DFT results

Compound & Symmetry & Theory & Result & measured \\
\hline
Mn4(C2O4)(PO4)2·2H2O & P2_1/c, #14 & r²SCAN+U+rVV10 & volume 11.4 Å³ per atom & volume = 11.57 Å³/atom (296 K, diffraction) \\
O12Pu3Tl5 & P-62m, #189 & r2SCAN meta-GGA & magnetic moment 0.25 μB per atom & - \\
Au3PdZn6 & P2_1/m, #11 & r2SCAN meta-GGA & mean Bader basin volume (Pd) 16.9 Å³; mean Bader basin volume (Au) 20.2 Å³; mean Bader basin volume (Zn) 12.1 Å³ & - \\
Na2O3Ti & C2/c, #15 & r2SCAN meta-GGA & hole mass (at 15° from [10−1]) 1.4 m_e; hole mass (at 20° from [101]) 4.4 m_e; hole mass (along b) 5.1 m_e & - \\
SeICl & P1 & r²SCAN+rVV10 & hole mass (at 13° from the normal to the ac plane) 0.53 m_e; hole mass (at 7° from [10−1]) 1.0 m_e; hole mass (at 12° from [101]) 5.2 m_e & - \\
Cs2CmCl8 & C2/m & r²SCAN+rVV10 & net moment 6 μB per formula unit; magnetisation 0.19 T; spin polarisation at Fermi level 100 % & - \\
GaRh3Sr2 & R-3m, #166 & r2SCAN meta-GGA & elastic constant (C11) 168 GPa; elastic constant (C12) 69.7 GPa; elastic constant (C13) 67.9 GPa; elastic constant (C33) 179 GPa; elastic constant (C44) 31.2 GPa; elastic constant (C14) 3.4 GPa & - \\
ScSn6V6 & P6/mmm, #191 & r2SCAN meta-GGA & volume 18.1 Å³ per atom & - \\
AlFe3Pd6 & P2_1/m, #11 & r2SCAN meta-GGA & field gradient Vzz (Al) 1.01 ×10²¹ V/m²; field gradient's asymmetry (Al) 0.63; quadrupole coupling size (Al) 3.59 MHz; highest NQR line (Al) 1.01 MHz & - \\
NiO6SeZn2 & C2/c, #15 & r²SCAN+U & elastic constant (C46) 5.8 GPa & - \\
CsGaGeO4 & P63 & r2SCAN meta-GGA & nearest neighbours (Ge–O) 1.74 Å; nearest neighbours (Ga–O) 1.83 Å; nearest neighbours (Cs–O) 3.15 Å & - \\
AuBaIn & P-62m, #189 & r2SCAN meta-GGA & quadrupole coupling size (In) 60.1 MHz; highest NQR line (In) 10.0 MHz & - \\
Bi2Te3 & R3m & r²SCAN+rVV10 & gap slope with pressure -110 meV/GPa; computed gap slope with log volume 3.07 eV; computed least direct gap slope with log volume 3.07 eV; hydrostatic bulk modulus 27.8 GPa & Bi2Te3 (R-3m): pressure slope of the gap = -20 meV/GPa, bulk modulus = 28.1 GPa (powder, equation-of-state fit below 3.2 GPa) \\
B2InLa2Rh5 & P4/mbm, #127 & r2SCAN meta-GGA & quadrupole coupling size (In) 199 MHz; highest NQR line (In) 33.2 MHz; field gradient Vzz (B) 0.44 ×10²¹ V/m²; field gradient's asymmetry (B) 0.97; quadrupole coupling size (B) 0.430 MHz; highest NQR line (B) 0.247 MHz & - \\
ScMo2AlC2 & P63/mmc & r2SCAN meta-GGA & field gradient Vzz (Sc) 0.73 ×10²¹ V/m²; field gradient's asymmetry (Sc) 0.00; quadrupole coupling size (Sc) 3.87 MHz; highest NQR line (Sc) 0.829 MHz; field gradient Vzz (Mo) 0.52 ×10²¹ V/m²; field gradient's asymmetry (Mo) 0.00 & - \\
Br6Fr2Pa & Fm-3m, #225 & r²SCAN+rVV10 & magnetisation 0.034 T & - \\
AlCa2Ge2 & P4/mbm, #127 & r2SCAN meta-GGA & permittivity at 633 nm (ε1) 7.4; permittivity at 633 nm (ε2) 21 & - \\
CLa6S2Se3 & C2/m, #12 & r²SCAN+rVV10 & reflectance (450 nm) 17 %; reflectance (550 nm) 13 %; reflectance (633 nm) 18 %; reflectance (650 nm) 19 % & - \\
BaGa2Te4 & Cccm, #66 & r²SCAN+rVV10 & formation energy -0.93 eV per atom & - \\
LiPbNpO5 & C2/c & r2SCAN meta-GGA & volume 15.4 Å³ per atom & - \\
Fe2O4Si & R-3, #148 & r²SCAN+U shifted to the HSE06 gap & onset of direct absorption at 10 per μm 3.69 eV; direct absorption at 589 nm 0.00 per μm; efficiency of an ideal solar cell 0.5 μm thick by direct absorption 2.5 % & - \\
Ag15In4Sb & P4/mmm, #123 & r2SCAN meta-GGA & electrons per atom (filled shells, Ag 4d) 9.8; band centre from the Fermi level (filled shells, Ag 4d) -5.06 eV; electrons per atom (filled shells, In 5s) 1.4; band centre from the Fermi level (filled shells, In 5s) -5.96 eV; electrons per atom (filled shells, In 5p) 2.5; band centre from the Fermi level (filled shells, In 5p) -3.36 eV & - \\
C14H12N4 & P-1, #2 & r²SCAN+rVV10 & electrons per atom (filled shells, C 2p) 2.8; band centre from the valence band top (filled shells, C 2p) -5.51 eV; electrons per atom (filled shells, H 1s) 0.7; band centre from the valence band top (filled shells, H 1s) -6.59 eV; electrons per atom (filled shells, N 2p) 3.7; band centre from the valence band top (filled shells, N 2p) -4.49 eV & - \\
Rb2KNpCl8 & P2/m & r²SCAN+rVV10 & electron density of states mass 17 m_e; effective density of conduction states at 300 K 1.7e+21 per cm³; distance to the next conduction band of its spin 1.27 eV; hole density of states mass 20 m_e; effective density of valence states at 300 K 2.3e+21 per cm³; distance to the next valence band of its spin 0.02 eV & - \\
Ti2RhAu & P4/mmm & r2SCAN meta-GGA & computed band gap with spin-orbit coupling 0.00 eV & - \\
FeSO3·3H2O & P2_1/c, #14 & r²SCAN+U+rVV10 & formation energy -1.22 eV per atom & - \\
Bi2F11Zr & Ibam, #72 & r2SCAN meta-GGA & interband ε2 (0.5 eV) 1.5; interband ε2 (0.75 eV) 3.1; interband ε2 (1 eV) 4.7; interband ε2 (1.25 eV) 2.0; interband ε2 (1.5 eV) 0.43; interband ε2 (2 eV) 0.65 & - \\
Cl9Cr2Cs3Sn & C2, #5 & r²SCAN+U+rVV10 & mean Bader charge (Cs) 0.88 e; mean Bader charge (Cr) 1.39 e; mean Bader charge (Sn) 1.35 e; mean Bader charge (Cl) -0.75 e & - \\
LiAcSiO4 & Pnma & r2SCAN meta-GGA & field gradient Vzz (Li) -0.22 ×10²¹ V/m²; field gradient's asymmetry (Li) 0.59; quadrupole coupling size (Li) 0.208 MHz; highest NQR line (Li) 0.110 MHz; field gradient Vzz (Ac) 25.3 ×10²¹ V/m²; field gradient's asymmetry (Ac) 0.20 & - \\
SnBi3 & Pmmn & r²SCAN+rVV10 & interband ε2 (3 eV) 6.2; interband ε2 (5 eV) 3.0 & - \\
Ba7Bi2SbO2 & I4/mmm & r²SCAN+rVV10 & plasma frequency 1.79 eV; rms Fermi velocity 3.27 ×10⁵ m/s; resistivity times mean free path 52.8 ×10⁻¹⁶ Ω m²; lowest plasma frequency 1.15 eV; highest plasma frequency 2.03 eV; resistivity times mean free path along best axis 41.1 ×10⁻¹⁶ Ω m² & - \\
ErGeNaO4 & Pnma, #62 & r2SCAN meta-GGA & distance to the next valence band 0.00 eV & - \\